DFT results

HSE predicts that a selenium dopant on a nitrogen site (Se(N)) (site 8 of 8) in monoclinic GeSi₅N₈ (No. 6) (substituted fraction x = 1/16) (remark: doubtful) has a calculated largest gap near E_F of 1.485 eV.
GGA-PBEsol gives Mn substituting for Al (site 2 of 3) in In2Ga3Al3N8 (Pm) (1 in 6) a calculated largest gap near E_F of 0.308 eV and a calculated ε(lowest unoccupied) − ε(highest occupied) of 0.069 eV.
HSE06@PBE gives hexagonal Ge₃Si₃N₈ (No. 174) a calculated largest gap near E_F of 4.367 eV and a calculated ε(lowest unoccupied) − ε(highest occupied) of 4.367 eV.
Experiment gives MoSSe (P3m1) a band gap of 1.96 eV (film, 1 layer, 13 K, scanning tunnelling spectroscopy). PBE0 gives a neutral S vacancy in MoSSe (P-6m2) (24-atom cell) a calculated largest gap near E_F of 1.219 eV and a calculated ε(lowest unoccupied) − ε(highest occupied) of 1.219 eV.
PBEsol+U predicts that an aluminum dopant on a nickel site (Al(Ni)) in cubic NiZrF₆ (No. 225) (substituted fraction x = 1/4) has a calculated largest gap near E_F of 3.820 eV and a calculated ε(lowest unoccupied) − ε(highest occupied) of 0.000 eV.
PBE+D3(BJ) gives P substituting for O (site 2 of 6) in MgCdZn6O8 (Cm) (1 in 16) a calculated largest gap near E_F of 0.213 eV and a calculated ε(lowest unoccupied) − ε(highest occupied) of 0.000 eV.
HSE06@PBE predicts that a neutral selenium-on-sulfur antisite (Se(S)) in rhombohedral Al₂SeS (No. 160) (periodic cell with 28 atoms) has a calculated largest gap near E_F of 1.936 eV and a calculated ε(lowest unoccupied) − ε(highest occupied) of 1.936 eV.
DFT-LDA predicts that a neutral mercury vacancy (V(Hg)) in tetragonal Li₂HgI₄ (No. 111) (periodic cell with 28 atoms) has a calculated largest gap near E_F of 2.073 eV and a calculated ε(lowest unoccupied) − ε(highest occupied) of 0.391 eV.